Simulation summary

We ran HSE06 on Ge8Se7S [P-1] and found that its bandgap calculated with spin–orbit coupling (SOC) is 1.40 eV.
When EuRb2F5 [Pnma, No. 62] is calculated with r2SCAN, the calculated E_g (direct) is 1.00 eV.
We ran rev-vdW-DF2 on HfGeTe4 [Cmc21, No. 36] and found that its ρ is 7.17 g/cc and its formation energy ΔE_cp relative to the most competing phases is -5 meV per atom. Experimentally, HfGeTe4 (Cmc21) has a density of 7.35 g/cm³ (orthorhombic, 113 K, X-ray density).
We ran derived from HSE06, and from the study of self-trapping (r²SCAN, with the carrier's self-interaction removed), with any spin-orbit correction on NbTiBi2NdO9 [P21, No. 4] (remark: 4f levels left out) and found that its calculated energy gap, corrected for any spin-orbit coupling, minus the depth of the self-trapped hole (STH) state measured from the VBM is 2.66 eV.
When CdCa2SrO4 [Cmmm, No. 65] is calculated with r2SCAN, the formation energy from the elements is -2.65 eV per atom.
We ran r²SCAN+rVV10 on YWB4 [Pbam] (no spin) and found that its calculated E_g (direct) is 0.42 eV.
When ScTlS2 [P63/mmc, No. 194] is calculated with HSE06, the calculated E_g is 1.43 eV. Measurements on it find a band gap of 1.51 eV (optical).
We ran HSE06+D3 on CuInTeS [Cc] and found that its mean atomic volume is 24.4 Å³ per atom.